DFT results

zinc-blende magnesium sulfide by PET-OMat-S (machine-learned potential) → volume 23.1 Å³ per atom; vs lab value: MgS (Fm-3m): volume = 17.61 Å³/atom (diffraction)
monoclinic SnSi$_{4}$Ge$_{5}$ in Cm, No. 8 by HSE06@PBE → calculated smallest direct gap 1.094 eV
monoclinic Zn$_{2}$Pb$_{4}$SeTe$_{5}$ in Pm, No. 6, ε$_{biax}$ = -0.8% in the (010) plane by PBE → longest distance from Zn to its first shell of neighbours 2.733 Å, strain normal to the (010) plane 0.430 %
monoclinic MoWZr$_{2}$N$_{4}$ in Cm, No. 8 by rev-vdW-DF2 → calculated band gap 0.00 eV
In2NiSn in P4/mmm by PET-OMat-S (machine-learned potential) → volume 21.3 Å³ per atom
Sr3Ru2O5Br2 in I4/mmm by PBEsol → lattice constant a 3.963 Å, lattice constant c 25.60 Å, density 5.822 g/cm³, mean distance to the nearest neighbour 2.333 Å
hexagonal AlInO$_{3}$ in P6$_{3}$/mmc, No. 194, ε$_{biax}$ = +1% in the (10-10) plane by PET-OMAD-S (machine-learned potential) → energy relative to the unstrained cell 2.040 meV/atom, mean in-plane stress, positive in tension 2.945 GPa
trigonal Mo$_{2}$Se$_{3}$Te in P3m1, No. 156 by PBEsol0 → calculated smallest direct gap 2.288 eV; vs lab value: Mo2Se3Te (alloy, P63/mmc): optical gap = 1.42 eV (1 layer, photoluminescence peak)
tetragonal strontium chloride (SrCl$_{2}$) in P4$_{2}$/mnm, No. 136 by r2SCAN (remark: doubtful: two programs disagree under PBEsol) → volume 33.6 Å³ per atom; vs lab value: SrCl2 (Fm-3m): volume = 28.23 Å³/atom (diffraction)
tetragonal ZnCd$_{2}$MgSe$_{4}$ in I-4, No. 82, ε$_{biax}$ = -1.2% in the (001) plane by HSE06@PBE → calculated band gap 1.96 eV
monoclinic MnAgGe$_{2}$O$_{6}$ in P2, No. 3 by PBE+U → magnetic moment 0.00 μB per atom
monoclinic AlIn$_{6}$As$_{7}$ in Cm, No. 8, [100] axis strained uniaxially by -1.6% by PBEsol → energy relative to the unstrained cell 1.060 meV/atom, uniaxial stress, positive in tension -0.739 GPa
trigonal GeBi$_{4}$Te$_{7}$ in P-3m1, No. 164 by MACE-MPA-0 (machine-learned potential) (remark: doubtful: it includes the strain energy of another functional's geometry) → formation energy -0.25 eV per atom; vs lab value: formation enthalpy = -0.165 eV/atom (quantitative DTA)
tetragonal NbCrF$_{6}$ in I4/mmm, No. 139, ε$_{biax}$ = +3% in the (001) plane by MACE-MPA-0+D3(BJ) (machine-learned potential) → volume 18.7 Å³ per atom; vs lab value: unstrained NbCrF6 (I4/mmm): volume = 16.22 Å³/atom (293 K, diffraction)
h-ScN in P63/mmc by r2SCAN → volume 13.4 Å³ per atom; vs lab value: ScN (Fm-3m): volume = 10.94 Å³/atom (diffraction)
YAlO3 in Imma, +1% biaxial strain in the (001) plane by PBEsol → energy relative to the unstrained cell 2.161 meV/atom, mean in-plane stress, positive in tension 3.518 GPa
cubic magnesium arsenide (Mg$_{3}$As$_{2}$) in Pn-3m, No. 224, ε$_{biax}$ = +1.6% in the (001) plane by r2SCAN (remark: without LO-TO splitting) → highest zone-center phonon 367 cm⁻¹
monoclinic WSnS$_{2}$Se$_{2}$ in P2/m, No. 10 by MS2 (remark: doubtful: it includes the strain energy of another functional's geometry) → formation energy -0.31 eV per atom
ScInSn in F-43m, on the lattice of ScAuSn by PBEsol → density of states within about 0.2 eV of the Fermi level 0.774 states/eV per atom, mean Fermi velocity 4.118 10⁵ m/s, elastic constant C11 107.2 GPa, elastic constant C12 107.2 GPa, elastic constant C44 -21.30 GPa
cubic silicon nitride by PBE0@PBE → calculated smallest direct gap 5.452 eV; vs lab value: band gap = 4.8 eV (c (cubic))
orthorhombic CuMn$_{2}$Si$_{2}$ in Pmma, No. 51 by PBE → magnetic moment 0.00 μB per atom
orthorhombic Ge$_{2}$Si in Cmcm, No. 63 by r2SCAN → formation energy 0.03 eV per atom
tetragonal MgGeSi$_{2}$As$_{4}$ in I-4, No. 82 by PET-OMat-S (machine-learned potential) → lowest optical phonon at the zone centre (negative if imaginary) 61.13 cm⁻¹
sulvanite copper niobium sulfide by r2SCAN (remark: without LO-TO splitting) → highest zone-center phonon 433 cm⁻¹; vs lab value: highest zone-centre phonon = 440 cm⁻¹ (infrared reflectivity)
YZnSn in Ima2, on the lattice of LaZnSn by PBEsol → density of states within about 0.2 eV of the Fermi level 0.541 states/eV per atom
TaMoS2Se2 in P3m1, at 3 GPa by SCAN → density of states within about 0.2 eV of the Fermi level 0.424 states/eV per atom
orthorhombic hafnium oxide (HfO$_{2}$) in Pbcn, No. 60, pressure: 6 GPa by B3LYP → calculated band gap 6.88 eV; vs lab value: HfO2 (monoclinic, P21/c) at ambient pressure: band gap = 6.0 eV (approximate)
TaSe2, sheet by r2SCAN → density of states within about 0.2 eV of the Fermi level 0.560 states/eV per atom
monoclinic Sn$_{4}$S$_{7}$Se in Cm, No. 8 by PBE+D3(BJ) (remark: doubtful) → hole mass (harmonic mean over directions) 0.593 m_e
triclinic Ge$_{2}$SnSiO$_{8}$ in P1, No. 1, ε$_{biax}$ = -2.25% in the (001) plane by PBEsol → longest distance from Sn to its first shell of neighbours 1.947 Å, strain normal to the (001) plane 0.878 %
zinc-blende gallium antimonide by r2SCAN → bulk modulus 53 GPa; vs lab value: bulk modulus = 56.35 GPa (zincblende, single crystal, 300 K)
Hf3Se2Te4 in P3m1, on the lattice of Ti3Se2Te4 by r2SCAN+rVV10 → density of states within about 0.2 eV of the Fermi level 0.283 states/eV per atom